First-principles data

Crystal  Symmetry  Method  Result  experiment
In4Ga5Sn  P4/nmm  DFT (r2SCAN)  lightness (L*) 93; redness (a*) 0.00; b* coordinate in CIELAB colour space 1; CIE 1976 a,b chroma 1  -
La2Mg7  R-3m  DFT (r2SCAN)  formation enthalpy -0.10 eV atom⁻¹  -
K2Ba(NO2)4  C2/m  hybrid DFT (HSE06)  calculated E_gap 4.16 eV  -
NbCo3  P63/mmc  DFT (r2SCAN)  EFG Vzz (Nb) -3.45 ×10²¹ V/m²; EFG asymmetry (Nb) 0.24; abs(CQ) for Nb 26.7 MHz; highest nuclear quadrupole resonance frequency of niobium 4.43 MHz; EFG Vzz (Co) 4.22 ×10²¹ V/m²; EFG asymmetry (Co) 0.40  -
Hf2Pd3Hg  P4mm  DFT (r2SCAN)  volume-normalized absorption cross section of a small nanosphere in water (400–700 nm) 10 μm²/μm³; volume-normalized absorption cross section of a small nanosphere in water (700–1350 nm) 6.5 μm²/μm³  -
RbMgAsS3  P21/m  r2SCAN+rVV10  calculated Eg^dir 1.92 eV  -
AcB3O6  Ibam  DFT (r2SCAN)  density of states effective mass for electrons 0.57 m₀; effective density of states for electrons at T = 300 K 1.1e+19 cm^-3; energy separation to the next conduction band 1.00 eV; mh 2.3 m₀; valence-band density-of-states effective mass 6.4 m₀; effective density of states for holes at T = 300 K 4.1e+20 cm^-3  -
RbPbSb  P63mc  r2SCAN+rVV10  formation enthalpy -0.41 eV atom⁻¹  -
NaFeAlH6  P312  hybrid DFT (HSE06)  calculated Eg^dir 3.51 eV; calculated energy gap including spin-orbit interaction 3.46 eV  -
Fe3Ir3Ga2  Pmmm  DFT (r2SCAN)  plasma frequency 2.97 eV; rms band velocity at the Fermi level 3.40 ×10⁵ m/s; bulk resistivity × electron mean free path 20.7 ×10⁻¹⁶ Ω m²; minimum unscreened plasma frequency 2.25 eV; largest intraband plasma frequency 3.69 eV; best-axis ρλ 15.0 ×10⁻¹⁶ Ω m²  -
Sc4Ni2Pt  R-3m  DFT (r2SCAN)  EFG Vzz (Ni) -0.16 ×10²¹ V/m²; EFG asymmetry (Ni) 0.00; abs(CQ) for Ni 0.624 MHz; highest nuclear quadrupole resonance frequency of nickel 0.312 MHz  -
MgBi2  C2/m  r2SCAN+rVV10  interband imaginary permittivity ε″ at 0.5 eV 59; interband imaginary permittivity ε″ at 0.75 eV 51; interband imaginary permittivity ε″ at 1 eV 38; interband imaginary permittivity ε″ at 1.25 eV 28; interband imaginary permittivity ε″ at 1.5 eV 25; interband imaginary permittivity ε″ at 2 eV 19  -
ZrCo2RuB  P4/mmm  DFT (r2SCAN)  average volume per atom 12.4 Å^3/atom  -
VMo8  I4/mmm  DFT (r2SCAN)  lightness (L*) 81; redness (a*) -1; b* coordinate in CIELAB colour space 1; CIE 1976 a,b chroma 1  -
CoTcO4Br  P-1  hybrid DFT (HSE06)  calculated Eg^dir 2.19 eV  -
MgNiGa2  Cmcm  DFT (r2SCAN)  elastic stiffness constant C44 44.7 GPa; elastic stiffness constant C55 62.2 GPa; elastic stiffness constant C66 45.7 GPa  -
K3(HF)2(HSO4)(SO4)  C2  hybrid DFT (HSE06)  calculated Eg^dir 7.56 eV; calculated energy gap including spin-orbit interaction 7.55 eV  -
Y4AuPSe2  P2/m  DFT (r2SCAN)  plasma frequency 2.68 eV; rms band velocity at the Fermi level 3.70 ×10⁵ m/s; bulk resistivity × electron mean free path 26.5 ×10⁻¹⁶ Ω m²; minimum unscreened plasma frequency 2.36 eV; largest intraband plasma frequency 2.89 eV; best-axis ρλ 23.6 ×10⁻¹⁶ Ω m²  -
CsNaTiS3  C2/c  r2SCAN+rVV10  effective mass of holes at 9° to the ab-plane normal 0.60 m₀; hole effective mass at 9° from the a axis 1.1 m₀; hole eff. mass (b direction) 9.3 m₀  -
Sr2Ni2Zn3  C2/m  DFT (r2SCAN)  average Bader volume per Sr atom 20.4 Å3; average Bader volume per Ni atom 19.3 Å3; average Bader volume per Zn atom 20.1 Å3  -
Sr2FeRuO6  C2/m  r2SCAN+U  formation enthalpy -2.29 eV atom⁻¹  -
DyPoBr  Pmmn  r2SCAN+rVV10  electron effective mass along the b axis 0.48 m₀; electron effective mass along the a axis 0.78 m₀; electron effective mass along c 1.5 m₀  -
Sc2MgAu  P4/mmm  DFT (r2SCAN)  DOS at the Fermi level (SOC included) 0.29 per eV per atom  -
bismuth sulfobromide  Pnma  hybrid DFT (HSE06)  calculated Eg^dir 2.67 eV; calculated energy gap including spin-orbit interaction 1.90 eV; calculated direct gap Eg,dir with spin-orbit coupling included 1.91 eV  optical gap = 1.96 eV (optical absorption); BiSBr (Pnma): smallest direct gap = 1.97 eV (nanostructure, diffuse reflectance)